Computed values

Cu₂MnTe₃ (P2₁/m, #11); r²SCAN; largest atomic moment: 3.90 μB; magnetisation: 0.28 T; size of the spin polarisation at Fermi level: 54 %; lead of parallel spins over the best other order: 17 meV per magnetic atom
CoIn8 (P-62m); r²SCAN (remark: the magnetic order is undecided); largest atomic moment: 0.63 μB; magnetisation: 0.00 T; size of the spin polarisation at Fermi level: 0.00 %; lead of parallel spins over the best other order: -4 meV per magnetic atom
TbCo₄Ga (P6/mmm, #191); r²SCAN (remark: 4f moments left out); largest atomic moment: 1.78 μB; magnetisation: 0.00 T; size of the spin polarisation at Fermi level: 0.00 %; lead of parallel spins over the best other order: -19 meV per magnetic atom [observed: TbCo4Ga (alloy, P6/mmm): saturation moment per atom 0.6667 μB (4 K, magnetisation to 9 T)]
Ti₄TaOs (P3m1, #156); r²SCAN; largest atomic moment: 0.34 μB; magnetisation: 0.02 T; size of the spin polarisation at Fermi level: 17 %
ScCrBr6 (P-31c); r2SCAN+U+rVV10 (remark: the magnetic order is undecided); largest atomic moment: 2.91 μB; magnetisation: 0.00 T; lead of parallel spins over the best other order: 0.0 meV per magnetic atom
K₆CoS₄ (P6₃mc, #186); r²SCAN; largest atomic moment: 2.41 μB; magnetisation: 0.00 T; lead of parallel spins over the best other order: -1 meV per magnetic atom
Cr₃N₂ (R3̄c, #167); r²SCAN (remark: the magnetic order is undecided); largest atomic moment: 2.08 μB; magnetisation: 0.50 T; size of the spin polarisation at Fermi level: 66 %; lead of parallel spins over the best other order: -182 meV per magnetic atom
RaMn₂O(PO₄)₂ (C2, #5); r2SCAN+U (remark: the magnetic order is undecided); largest atomic moment: 3.26 μB; magnetisation: 0.48 T; lead of parallel spins over the best other order: 0.0 meV per magnetic atom